First-principles data

Compound; Symmetry; System; Functional; Remark; Result; measured
Y₂CuZn; P4/mmm; -; r2SCAN meta-GGA; -; heat of formation -0.32 eV/atom; -
VGaFe₂; P4/mmm; lattice parameters set to VGaRu₂ values; r2SCAN meta-GGA; doubtful; lowest zone-center optical phonon frequency (negative if imaginary) 81.87 cm^-1; -
ZnPt₂Si₂; C2/m; -; DFT (PBEsol); -; "lowest zone-center optical phonon frequency (negative if imaginary) 60.51 cm^-1; EPC constant λ 0.406; mean free path of electrons at room temperature 8.380 nm"; -
orthorhombic Bi₂S₃; -; -0.8% strain applied along the [001] axis; PET-OMat-S+D3(BJ) (machine-learned potential); -; average volume per atom 24.1 Å³ per atom; unstrained Bi2S3 (Pnma): volume = 25.35 Å³/atom (diffraction)
CsRbCaF₄; I4mm; -; DFT-LDA; -; heat of formation -3.43 eV/atom; -
BaMg₂SeS₂; Immm; -1.5% strain applied along the [001] axis; optB88-vdW; -; calculated band-gap energy 1.94 eV; -
Ag₂CdGeCl₆; R3; -; B3PW91; -; calculated band-gap energy 4.01 eV; -
SrSbBiO6; P312; +1.5% uniaxial strain along [11-20]; HSE06 hybrid DFT; -; calculated band-gap energy 3.23 eV; -
Pd₃TeSe₅; R3; -; HSE06 hybrid DFT; -; D(E) averaged from about 0.2 eV below to about 0.2 eV above E_F 0.304 states/eV per atom; -
VRh3; R-3m; -; PBEsol+DMFT; -; "largest lasting magnetic moment of any d shell in the paramagnetic regime 0.126 Bohr magnetons; largest unscreened (instantaneous) d-shell local moment 1.857 Bohr magnetons; m*/m_band 1.198"; -
LaInSi₂; P-3m1; -4.5% (11-20) biaxial strain, out-of-plane dimension fixed; DFT (PBEsol); -; lowest zone-center optical phonon frequency (negative if imaginary) 68.26 cm^-1; -
K2Ca2PAs; P4mm; -; DFT-LDA; -; calculated band-gap energy 1.61 eV; -